Simulation summary

GGA-PBEsol predicts that BaZnIn in P-6m2 has an atomic volume of 29 Å³/atom.
SevenNet-l3i5 (machine-learned potential) gives Ga4Al2N5P in Cm (external pressure of 2 GPa) an atomic volume of 12 Å³/atom.
r²SCAN predicts that CsAgAu2Se2 in C2/m (-1.6% biaxial strain in the (001) plane) has an atomic volume of 32 Å³/atom.
HSE predicts that TiNb2Mo9 in Immm has an atomic volume of 16 Å³/atom.
Experimentally, CO2 (Pa-3) has a volume of 14.82 Å³/atom (150 K, diffraction). DFT-LDA gives CO2 in P4_2/mnm an atomic volume of 12 Å³/atom.
GGA-PBEsol predicts that Mn2FeMoO6 in R3 (remark: doubtful: the run may have ended in a false, metastable or unconverged electronic or spin state) has an atomic volume of 10 Å³/atom.
GGA-PBEsol predicts that Sr2Cu3O5 in Cmmm ((010) in-plane biaxial strain of +2%) has an atomic volume of 13 Å³/atom.
r²SCAN gives PbHfSiO5 in C2/c an atomic volume of 14 Å³/atom.
r²SCAN predicts that ZrTa3Si3Ge in Pm has an atomic volume of 16 Å³/atom.
HSE predicts that NiPtGe2 in P2_1/m has an atomic volume of 14 Å³/atom.
When unstrained HfSiO4 (I41/amd) is measured, the volume is 10.73 Å³/atom (diffraction). PET-OMAD-S (machine-learned potential) gives zircon-type HfSiO4 (+1.5% strain applied along the [110] axis) an atomic volume of 11 Å³/atom.
r²SCAN predicts that Li3In in I4/mmm (remark: doubtful) has an atomic volume of 18 Å³/atom.